Relaxed structures from a DFT study of Re on Pb's site in PbTiO3 (P4mm)

They can include metastable forms and reference structures, such as a clean host or a free molecule. Learned potentials proposed many of the starting structures, and made any amorphous part.

A periodic cell (O36Pb11ReTi12, charge +5), relaxed in r2SCAN with forces of up to 0.21 eV/Å left:
60
Lattice="7.6846 -3.8423 4.4826 3.8423 7.6846 -4.4826 -3.8423 7.6846 4.4826" pbc="T T T"
Re 3.867 7.591 -3.482
O 3.905 5.837 -2.844
Ti 5.917 5.563 -2.195
O 1.919 9.539 -0.707
O 1.931 5.614 -0.632
O 2.051 1.941 -0.515
O 5.803 5.641 -0.444
Pb 0.15 3.755 -0.074
Pb 7.618 3.713 0.047
Pb 7.517 7.62 0.041
Pb 0.116 7.773 -0.016
Pb 3.868 3.806 0.053
Pb 3.913 11.388 0.117
Pb 3.834 7.671 0.199
O 0.04 1.677 1.565
O 9.792 3.733 1.567
O -0.012 5.715 1.647
O 0.026 9.541 1.638
O 1.771 -0.1 1.681
O 5.748 3.721 1.744
O 1.874 3.785 1.696
O 7.671 5.647 1.692
O 3.813 5.685 1.722
O 1.933 7.644 1.668
O 5.747 7.626 1.695
O 3.837 9.566 1.701
O 5.767 -0.033 1.764
O 3.864 1.797 1.788
O 7.68 1.869 1.772
O 1.901 11.487 1.783
Ti 9.475 5.883 2.02
Ti 9.5 1.69 2.104
Ti 2.061 2.002 2.135
Ti 1.87 5.745 2.122
Ti 5.704 5.686 2.118
Ti 5.766 1.864 2.211
Ti -1.897 9.483 2.219
Ti 1.907 9.539 2.174
Ti 5.799 9.568 2.222
O 1.86 1.948 3.875
O 1.878 5.77 3.89
O 5.815 5.788 3.887
O 1.881 9.473 3.945
O 5.707 9.43 3.966
O 5.74 -1.919 4.07
O 5.781 1.851 4.054
Pb 7.595 7.486 4.447
Pb 0.198 7.626 4.546
Pb 3.816 7.555 4.542
Pb 3.698 3.943 4.628
Ti 5.77 1.929 5.949
O 3.85 1.853 6.136
O 1.871 3.827 6.228
O 5.796 3.785 6.158
O 5.844 7.588 6.186
O 5.791 0 6.251
O -0.004 5.78 6.309
O 3.86 5.753 6.277
Ti 1.968 5.719 6.799
O 4.004 3.641 8.286

A periodic cell (O36Pb11ReTi12, charge +4, net moment 1 μB), relaxed in DD-RSH-CAM with forces of up to 0.15 eV/Å left:
60
Lattice="7.6846 -3.8423 4.4826 3.8423 7.6846 -4.4826 -3.8423 7.6846 4.4826" pbc="T T T"
Re 3.759 7.66 -3.449
O 3.758 5.906 -2.732
Ti 5.825 5.645 -2.342
O 5.824 5.611 -0.627
O 1.713 9.716 -0.597
O 1.953 1.961 -0.511
O 1.791 5.667 -0.458
Pb 7.764 7.592 0.004
Pb 3.699 11.639 0.017
Pb 3.824 3.817 0.109
Pb 7.534 3.837 0.078
Pb -0.097 3.879 0.12
Pb -0.089 11.377 0.106
Pb 3.696 7.606 0.217
Pb -0.108 7.68 0.185
Ti 5.754 9.635 1.419
O 5.734 0.011 1.634
O 5.713 3.809 1.643
O 7.636 5.703 1.643
O 5.686 7.681 1.611
O 3.792 9.598 1.63
O 1.697 -0.005 1.706
O -0.072 1.748 1.721
O -0.077 5.74 1.738
O 3.763 5.734 1.677
O 1.855 7.683 1.7
O -0.06 9.621 1.698
O 1.833 11.537 1.664
O 3.755 1.865 1.804
O 7.675 1.937 1.75
O 1.813 3.781 1.838
O 9.692 3.812 1.753
Ti 5.682 5.779 2.084
Ti 1.887 9.594 2.124
Ti 5.749 1.906 2.163
Ti 1.993 2.03 2.2
Ti 1.827 5.784 2.151
Ti 9.417 5.864 2.179
Ti 9.44 1.782 2.315
O 5.63 -1.836 3.831
O 5.736 5.79 3.795
O 1.888 9.621 3.84
O 5.774 1.856 3.864
O -1.911 5.684 3.902
O 1.879 5.873 3.867
O 1.896 1.926 4.019
Pb 0.009 7.671 4.531
Pb 3.949 3.981 4.611
Pb 3.723 7.617 4.609
O 3.763 1.896 6.125
O 1.855 3.836 6.088
O 5.712 -0.024 6.192
O 5.725 3.854 6.22
O -0.062 5.799 6.153
O 3.824 5.809 6.164
O 5.755 7.703 6.294
Ti 1.912 5.734 6.623
Ti 5.673 1.953 6.689
Ti 5.724 5.75 6.762
O 3.657 3.729 8.362
